Simulation summary

NpCs2Br6 (space group Fm-3m, cubic), (111) surface plane, thickness t = 12.7 Å | PBEsol+SOC | largest local spin magnetic moment μ_spin: 2.784 μ_B | largest magnitude of the atomic orbital moment μ_L: 3.282 μ_B
gamma-manganese(IV) oxide (space group C2/m, monoclinic), (001) surface plane, thickness t = 6.0 Å | DFT-LDA (remark: not the ground state) | largest local spin magnetic moment μ_spin: 2.954 μ_B
SnTiK2O6 (space group P4mm, tetragonal), Mn-on-Ti substitution, substituted fraction x = 1/4 | TASK | largest local spin magnetic moment μ_spin: 1.283 μ_B
CeTeCl, film with its surfaces parallel to the (001) planes, approx. thickness 8 Å, Se instead of the outermost Te | DFT-LDA | largest local spin magnetic moment μ_spin: 0.971 μ_B
K3NiO2 (space group P42/mnm) | r²SCAN | largest local spin magnetic moment μ_spin: 0.845 μ_B
CrNa3SiCO7 (space group P21/m, monoclinic) | PBEsol+U | largest local spin magnetic moment μ_spin: 2.821 μ_B
VTa2O6 (space group C2/m, monoclinic) | r2SCAN-L | largest local spin magnetic moment μ_spin: 2.622 μ_B
CsCrTe2 (space group C2/m) | vdW-DF-cx | largest local spin magnetic moment μ_spin: 3.240 μ_B
cobaltous bromide (space group P-3m1, trigonal), free-standing 2D crystal, 1L | HSE | largest local spin magnetic moment μ_spin: 2.651 μ_B
wolframite-type ScTaO4 (space group P2/c), Re substituting for Ta, 1 in 4 | r2SCAN+D3(BJ)-ATM (remark: doubtful: differences from other cells or methods may come from unequal k-meshes, smearings or other settings) | largest local spin magnetic moment μ_spin: 1.026 μ_B
NiTa2O6 (space group P42/mnm), (001) surface, 9.0 Å film | HSE | largest local spin magnetic moment μ_spin: 1.750 μ_B
MgTe (space group F-43m), Na substituting for Mg, 1 in 16 | r²SCAN | largest local spin magnetic moment μ_spin: 0.095 μ_B
CoNi5 (space group P4/mmm), (110) surface, 5.2 Å film | r²SCAN | largest local spin magnetic moment μ_spin: 2.105 μ_B
IrFr3F6 (space group Fm-3m, cubic), neutral F vacancy defect, 30-atom simulation cell | HSE (remark: doubtful: differences from other cells or methods may come from unequal k-meshes, smearings or other settings) | largest local spin magnetic moment μ_spin: 0.728 μ_B
MnGa2O4 (space group C2/m) | GGA-PBEsol (remark: not the ground state) | largest local spin magnetic moment μ_spin: 4.253 μ_B; vs observed: MnGa2O4 (cubic, Fd-3m): ordered moment 3.6 μB (for Mn, 4.2 K)
Ga2GeO5 (space group Pnnm, orthorhombic), W-on-Ge substitution, substituted fraction x = 1/4 | DD-PBE0 (remark: doubtful: differences from other cells or methods may come from unequal k-meshes, smearings or other settings) | largest local spin magnetic moment μ_spin: 0.949 μ_B
Sn2MnO2Cl2 (space group C2/m, monoclinic), free-standing 2D crystal, N = 2 layers | r²SCAN (remark: not the ground state) | largest local spin magnetic moment μ_spin: 4.294 μ_B
monoclinic iron(III) arsenate, (010) surface plane, thickness t = 12.2 Å | GGA-PBEsol (remark: not the ground state) | largest local spin magnetic moment μ_spin: 3.778 μ_B
VZn2O4 (space group C2/m, monoclinic), (100) surface plane, thickness t = 5.1 Å | GGA-PBEsol | largest local spin magnetic moment μ_spin: 0.851 μ_B
CsSnGaF6 (space group P1), neutral F vacancy (site 2 of 6), 27-atom cell | r²SCAN (remark: doubtful: differences from other cells or methods may come from unequal k-meshes, smearings or other settings) | largest local spin magnetic moment μ_spin: 0.356 μ_B
VMoSe2Te2 (space group P-6m2, hexagonal) | HSE06+D3(BJ) | largest local spin magnetic moment μ_spin: 1.366 μ_B
ordered Si0.5Ge0.5 (space group P-4m2, tetragonal), neutral Ge vacancy defect (next to 2 Ge and 2 Si), 64-atom simulation cell | r2SCANh | largest local spin magnetic moment μ_spin: 0.155 μ_B
Al6Ni3PtCo2 (space group P2/m, monoclinic), (100) surface plane, thickness t = 6.1 Å | HSE | largest local spin magnetic moment μ_spin: 1.719 μ_B
ferrous niobate (space group C2/m, monoclinic), (010) surface plane, thickness t = 5.6 Å | LDA+U | largest local spin magnetic moment μ_spin: 3.743 μ_B
PtMnSe4 (space group P2/m, monoclinic) | r2SCAN+rVV10+SOC | largest local spin magnetic moment μ_spin: 3.482 μ_B | largest magnitude of the atomic orbital moment μ_L: 0.016 μ_B
RuLaBa2O6 (space group R-3, rhombohedral) | PBEsol+U (remark: not the ground state) | largest local spin magnetic moment μ_spin: 1.961 μ_B; vs observed: RuLaBa2O6 (P-1): ordered moment 1.96 μB (powder, for Ru, neutron diffraction)
Cs2NaFeH6 (space group P-3m1), (11-20) surface, 12.3 Å film | HSE | largest local spin magnetic moment μ_spin: 0.964 μ_B
BaRhF6 (space group R-3m) | HSE | largest local spin magnetic moment μ_spin: 0.752 μ_B
AlFeLa2O6 (space group C2/m, monoclinic) | r2SCAN+rVV10 (remark: not the ground state) | largest local spin magnetic moment μ_spin: 4.038 μ_B
VAlO3 (space group P21/m) | r²SCAN (remark: not the ground state) | largest local spin magnetic moment μ_spin: 1.686 μ_B
InFe2Nb (space group Fm-3m, cubic), (110) surface plane, thickness t = 6.4 Å | HISS | largest local spin magnetic moment μ_spin: 3.094 μ_B
Mn3Cs2Se4 (space group Ibam, orthorhombic) | GGA-PBEsol (remark: not the ground state; doubtful: it relaxed to a cell whose proportions differ from the given one's by over 8%) | largest local spin magnetic moment μ_spin: 4.332 μ_B